Computed values

Crystal & Symmetry & Theory & Result & lab value \\
\hline
wurtzite MgTe & P63mc, No. 186 & RPBE & unit-cell edge length a 4.661 Å; c 7.583 Å & a = 4.54, c = 7.39 Å (wurtzite, 298 K) \\
rock-salt SrSe & Fm-3m & optB88-vdW & G_iso 29.1 GPa; polycrystalline Young's modulus E 71.8 GPa; polycrystalline Poisson's ratio ν 0.232; stiffness matrix element C11 105 GPa; stiffness matrix element C12 14.3 GPa; stiffness matrix element C13 14.3 GPa & - \\
Ti2GaN MAX phase & - & PBEsol, at 300 K with vibrations, on the crystal relaxed again in that & average volume per atom 12.8 Å^3/atom & - \\
witherite (BaCO3) & Pnma & r2SCAN meta-GGA & average volume per atom 15.5 Å^3/atom & volume 15.22 Å³/atom (diffraction) \\
LiSrBO3 & P21/c, No. 14 & DFT (PBE) & average volume per atom 12.1 Å^3/atom & volume 11.64 Å³/atom (diffraction) \\
pyrite-type MnS2 & - & vdW-DF2 & G_iso 31.1 GPa; polycrystalline Young's modulus E 77.8 GPa; polycrystalline Poisson's ratio ν 0.250; stiffness matrix element C11 90.1 GPa; stiffness matrix element C12 32.7 GPa; stiffness matrix element C13 32.7 GPa & - \\
orthorhombic CaZrO3 & Pnma & PBEsol, Reuss's bound at 300 K, on the crystal relaxed again in that & compression modulus 154 GPa & bulk modulus 154 GPa \\
D024 TiPd3 & P63/mmc & r2SCAN+rVV10 & average volume per atom 14.6 Å^3/atom & TiPd3 (Pm-3m): volume 13.94 Å³/atom (diffraction) \\
Bi2CdS4 & C2/m & HSE06+D3 & average volume per atom 23.3 Å^3/atom & - \\
MnPd & Pm-3m, No. 221 & SCAN & local spin moment on Mn 4.10 Bohr magnetons & MnPd (CuAuI type, P4/mmm): ordered moment 4.4 μB (for Mn, 298 K, neutron diffraction) \\
sulvanite (Cu3VS4) & - & vdW-DF-cx & unit-cell edge length a 5.330 Å & a = 5.38 Å (H2_4, diffraction) \\
zircon-type YCrO4 & - & DFT (PBEsol) & G_iso 46.7 GPa; polycrystalline Young's modulus E 126 GPa; polycrystalline Poisson's ratio ν 0.347; stiffness matrix element C11 230 GPa; stiffness matrix element C12 58.7 GPa; stiffness matrix element C13 90.9 GPa & - \\